r²SCAN+rVV10 predicts that Cs10P4PdS16 (No. 131) has a volume per atom of 31.9 Å3/atom.
r²SCAN+U+rVV10 predicts that Br4MnSn (No. 12) has a volume per atom of 30.5 Å3/atom.
r2SCAN predicts that a random substitutional alloy of (ZrxHf1−x)2Si (x = 0.25) (No. 140) has a volume per atom of 18.8 Å3/atom.
r2SCAN predicts that Al2CaO4 (No. 11) has a volume per atom of 10.3 Å3/atom. Experimentally, Al2CaO4 (P21/c) has a volume of 12.73 Å³/atom (diffraction).
r2SCAN gives Ba3In2F12 (P4/mbm) a volume per atom of 15.1 Å3/atom.
r²SCAN+rVV10 gives AtRhTe (No. 12) a volume per atom of 29.1 Å3/atom.
r2SCAN gives Co12Hf2P7 (No. 174) a volume per atom of 11.3 Å3/atom.
r2SCAN predicts that a random alloy of Hf2.5Sc2.5Ga3 (P63/mcm) (remark: The cell didn't keep the structure that is given, since the atoms of one kind of site moved 0.18 Å together, so its values are those of a distorted form) has a volume per atom of 20.1 Å3/atom.
r²SCAN+rVV10 predicts that a random alloy of CdS0.25Te0.75 (P63mc) has a volume per atom of 31.9 Å3/atom.
r2SCAN gives a random substitutional alloy of GaP1−xAsx (x = 0.636) (No. 216) a volume per atom of 21.8 Å3/atom.
r²SCAN+rVV10 predicts that HgMg2Te3 (No. 9) has a volume per atom of 33.8 Å3/atom.
r²SCAN+U predicts that sarcopside-type Ni3(PO4)2 (P21/c) has a volume per atom of 10.7 Å3/atom. In the lab, it shows a volume of 10.65 Å³/atom (diffraction).
r2SCAN gives Bi4F15 (R-3c) a volume per atom of 15.6 Å3/atom.
r2SCAN predicts that quadruple perovskite Cu3Fe4O12Sr has a volume per atom of 9.7 Å3/atom.
r2SCAN gives Cu2SnS3 (Cc) a volume per atom of 20.0 Å3/atom. Experimentally, Cu2SnS3 (Cc) has a volume of 20.11 Å³/atom (diffraction).
r²SCAN+rVV10 gives C6H8BKN4 (No. 36) a volume per atom of 10.4 Å3/atom. Experimentally, it has a volume of 10.98 Å³/atom (150 K, diffraction).
r2SCAN gives In5Bi (R32) a volume per atom of 27.8 Å3/atom.
r2SCAN gives N2Sc2Zr (No. 71) a volume per atom of 14.2 Å3/atom.
r²SCAN+rVV10 predicts that Te (No. 186) has a volume per atom of 33.6 Å3/atom. In experiments on Te (P3121), the volume is 34.00 Å³/atom (diffraction).
r2SCAN gives a random substitutional alloy of Cu2Cd0.75Zn0.25GeSe4 (No. 121) a volume per atom of 22.8 Å3/atom.
r²SCAN+rVV10 gives a random substitutional alloy of CdS1−xSex (x = 0.636) (No. 186) a volume per atom of 27.1 Å3/atom.
r²SCAN+rVV10 predicts that CdCl2 (No. 164) has a volume per atom of 24.7 Å3/atom. Measurements on CdCl2 (R-3m) find a volume of 24.94 Å³/atom (diffraction).
r²SCAN+rVV10 gives Br8Ge2KSc (No. 2) a volume per atom of 31.0 Å3/atom.
r²SCAN+rVV10 predicts that a random substitutional alloy of SixCr1−xSe2 (x = 0.938) (No. 14) has a volume per atom of 27.1 Å3/atom.
r2SCAN gives a random alloy of Zr0.233Y0.767N (Fm-3m) a volume per atom of 13.9 Å3/atom.
r²SCAN+rVV10 predicts that OY (No. 164) has a volume per atom of 18.7 Å3/atom.
r2SCAN gives a random substitutional alloy of (GaxAg1−x)2O3 (x = 0.75) (No. 12) (remark: The cell didn't keep the structure that is given, since its atoms moved up to 0.9 Å from their sites, so its values are those of a distorted form) a volume per atom of 11.1 Å3/atom.
r²SCAN+rVV10 predicts that Co2Nb4PdSe12 (No. 12) has a volume per atom of 21.3 Å3/atom.
r2SCAN gives a random substitutional alloy of ScGe1−xGax (x = 0.5) (No. 63) a volume per atom of 19.5 Å3/atom.
r2SCAN predicts that a random substitutional alloy of Co2Fe0.75Mn0.25Al (No. 225) has a volume per atom of 11.3 Å3/atom.
r2SCAN predicts that Li7O6Ta (No. 146) has a volume per atom of 9.1 Å3/atom.
r²SCAN+U+rVV10 predicts that a random substitutional alloy of VMoxP1−xO5 (x = 0.75) (No. 85) has a volume per atom of 12.3 Å3/atom.